Calculated properties

gold in Fm$\bar{3}$m by r2SCAN+D4 → longitudinal velocity of sound 3.17 km s⁻¹, shear sound velocity 1.04 km s⁻¹, Debye temperature θ$_{D}$ 135 K; vs experiment: longitudinal speed of sound 3.24 km/s (approximate), transverse speed of sound 1.2 km/s (polycrystal, 295 K), Debye temperature 162 K (calorimetric, limit T to 0 K)